LDA gives orthorhombic Rh6NiAl5 [Cmmm] (remark: doubtful: it includes the strain energy of another functional's geometry) a formation energy of -0.93 eV/atom. r²SCAN predicts that rhombohedral Cr2Ti3Hf2N7 [R3m] (remark: doubtful: it includes the strain energy of another functional's geometry) has a formation energy of -1.61 eV/atom. r²SCAN predicts that orthorhombic TaPt2 [Immm] has a formation energy of -0.80 eV/atom. r²SCAN gives tetragonal Ti7Cu3Al4 [P4mm] a formation energy of -0.29 eV/atom. LDA predicts that 1T-Ta2CS2 [P-3m1] (remark: doubtful: it includes the strain energy of another functional's geometry) has a formation energy of -1.08 eV/atom. PET-OMat-S (machine-learned potential) predicts that orthorhombic Sn2CdTeS2 [Cmcm] has a formation energy of -0.34 eV/atom. GGA-PBEsol predicts that monoclinic Zr2FeSi2 [C2/m] has a formation energy of -0.93 eV/atom. LDA gives Cu2SnCl6 [R3] (remark: doubtful: it includes the strain energy of another functional's geometry) a formation energy of -0.85 eV/atom. r2SCAN+D4 gives rhombohedral Ga3AlP3Sb [R3m] (remark: doubtful: it includes the strain energy of another functional's geometry) a formation energy of -0.42 eV/atom. PET-OMAD-S (machine-learned potential) predicts that hexagonal Ti4InBiN2 [P-6m2] has a formation energy of -1.12 eV/atom. rSCAN predicts that Rb2MgMnF6 [P4/mmm] (remark: not the ground state; doubtful: it includes the strain energy of another functional's geometry) has a formation energy of -3.30 eV/atom. PET-OMAD-S (machine-learned potential) gives rhombohedral Pb2Cd2SnSe5 [R-3m] a formation energy of -0.49 eV/atom. Experiment gives CuInS2 (I-42d) a formation enthalpy of -222 kJ/mol (give or take 0.034, from 902 to 1,110 K, by Knudsen-cell mass spectrometry). WC predicts that CuAu-ordered CuInS2 [P-4m2] has a formation energy of -0.52 eV/atom. revTPSS gives D019 MoIr3 (remark: doubtful: it includes the strain energy of another functional's geometry) a formation energy of -0.34 eV/atom. r²SCAN predicts that trigonal Al2B6N5P3 [P3m1] has a formation energy of -0.58 eV/atom. GGA-PBEsol gives trigonal Cs2CeBr6 [P-3m1] a formation energy of -1.90 eV/atom. r²SCAN predicts that monoclinic V2W2B3C [Cm] has a formation energy of -0.43 eV/atom. r2SCAN+D3(BJ) predicts that Zn8Te3Se5 [Cm] has a formation energy of -0.58 eV/atom. In experiments on AgNCO (P21/m), the formation enthalpy is -88.3 kJ/mol (298.15 K). MS0 gives AgNCO [P21/m] (remark: doubtful: it includes the strain energy of another functional's geometry) a formation energy of -0.18 eV/atom. rVV10 predicts that orthorhombic LaInO3 [Imma] (remark: doubtful: it includes the strain energy of another functional's geometry) has a formation energy of -2.67 eV/atom. r²SCAN predicts that ZrWSi [Pnma] has a formation energy of -0.68 eV/atom. HSE predicts that TiVN [P3m1] (remark: doubtful: it includes the strain energy of another functional's geometry) has a formation energy of -1.24 eV/atom. WC predicts that SrPt2GaAl [I-4m2] (remark: doubtful: it includes the strain energy of another functional's geometry) has a formation energy of -0.91 eV/atom. GGA-PBEsol gives monoclinic Ag4AuSn [C2/m] a formation energy of -0.06 eV/atom. PET-MAD-S 1.6 (machine-learned potential) predicts that tetragonal ScHfIr2 [P4/mmm] has a formation energy of -1.07 eV/atom. LDA predicts that monoclinic Al3GaS6 [Cm] (remark: doubtful: it includes the strain energy of another functional's geometry) has a formation energy of -1.05 eV/atom. PBEsol+D3(BJ) gives orthorhombic BaCaAg2TeSF2 [Imm2] (remark: doubtful: it includes the strain energy of another functional's geometry) a formation energy of -2.11 eV/atom. OFR2 predicts that monoclinic Al5As2Sb3 [Cm] (remark: doubtful: it includes the strain energy of another functional's geometry) has a formation energy of -0.32 eV/atom. r²SCAN predicts that orthorhombic Au2Bi2O2SeS [Imma] has a formation energy of -0.69 eV/atom. As measured, In2Te5 (phase not stated) has a formation enthalpy of -175.3 kJ/mol (298.15 K). PBEsol+D3 gives In2Te5(I) (remark: doubtful: it includes the strain energy of another functional's geometry) a formation energy of -0.19 eV/atom. PET-OMat-S (machine-learned potential) predicts that orthorhombic CuBSTe [I212121] has a formation energy of -0.04 eV/atom. r²SCAN gives rhombohedral Rh4NiSi2 [R-3m] (remark: doubtful: a missing or small moment may come from starting with too little spin, or none) a formation energy of -0.62 eV/atom.